Simulation summary

## Pd2CdCu3 [P4/mmm]
PET-OMat-S (machine-learned potential) results
volume: 14.4 Å³ per atom

## Mg6Al2N [Fm-3m], on the lattice of Mg6In2N
PBEsol results
lowest optical-branch frequency at the BZ center (negative for an imaginary mode): 100.4 1/cm

## ordered Sc2Si0.5Ge0.5S [I-4m2], in the unit cell of Y4SiGeS2
PBEsol results
remark: doubtful
basal-plane resistivity due to electron-phonon scattering at 300 K: 62.27 micro-ohm cm
phonon resistivity ρph parallel to c at T = 300 K: 55.02 micro-ohm cm
λep: 0.228
electron mean free path λ (300 K): 8.885 nm

## Ag2ZnSiS2Se2 [Fmm2]
HSE06 results
direction-averaged hole mass mh (harmonic mean): 0.706 m0

## SrCr2C2 [I4/mmm], under biaxial strain of -1% in the (001) plane
PET-OMat-S (machine-learned potential) results
lowest optical-branch frequency at the BZ center (negative for an imaginary mode): 60.83 1/cm

## TiSiC2 [P6_3mc]
HSE06 results
calculated bandgap energy: 1.70 eV

## Ca2SnSe2S2 [Pbam]
LDA results
remark: doubtful: the gap is so narrow that the bands may be crossed or inverted
calculated bandgap energy: 0.13 eV

## Ag2CdI4 [I-42m], +1.2% biaxial strain in the (100) plane
PBEsol results
lowest optical-branch frequency at the BZ center (negative for an imaginary mode): 31.09 1/cm
ε∞ (isotropic average): 5.042
static refractive index n(0) averaged over directions: 2.245

## Si4C3Ge [I-42m], under uniaxial strain of +1% in the [110] direction
PET-OMat-S (machine-learned potential) results
volume: 12.8 Å³ per atom

## Cd2Zn3S4Se [I-4m2]
PET-MAD-S 1.6 (machine-learned potential) results
volume: 22.3 Å³ per atom

## HfNiBi [F-43m], -3% biaxial strain in the (110) plane
SevenNet-0 (machine-learned potential) results
remark: without LO-TO splitting
top zone-centre optical mode: 184 1/cm

## Ba2AuO2Br [R-3m]
PBEsol results
remark: without LO-TO splitting
top zone-centre optical mode: 589 1/cm

## Mo2Si [I4/mcm]
HSE06 results
DOS near EF (about ±0.2 eV): 0.558 states/eV per atom

## wakefieldite (YVO4)
r²SCAN results
lowest optical-branch frequency at the BZ center (negative for an imaginary mode): 92.83 1/cm
Tr(κL)/3 at 300 K: 9.042 W/m·K
phonon thermal conductivity perpendicular to the c-axis at 300 K: 7.948 W/m·K
lattice thermal conductivity parallel to c (300 K): 11.23 W/m·K
average lattice thermal conductivity of the isotopically pure crystal at 300 K: 9.052 W/m·K
experimental value: thermal conductivity 9.5 W/(m K) (single crystal, along c, undoped, approximate literature average), thermal conductivity 8.9 W/(m K) (in the basal plane, 295 K, quasi-one-dimensional flash method)

## antiperovskite Mn3PtN [Pm-3m]
BEEF-vdW results
remark: not the ground state
formation energy from the elements: -0.32 eV atom⁻¹

## Sc2CdO4 [R3m]
SCAN results
remark: doubtful: it includes the strain energy of another functional's geometry
formation energy from the elements: -3.04 eV atom⁻¹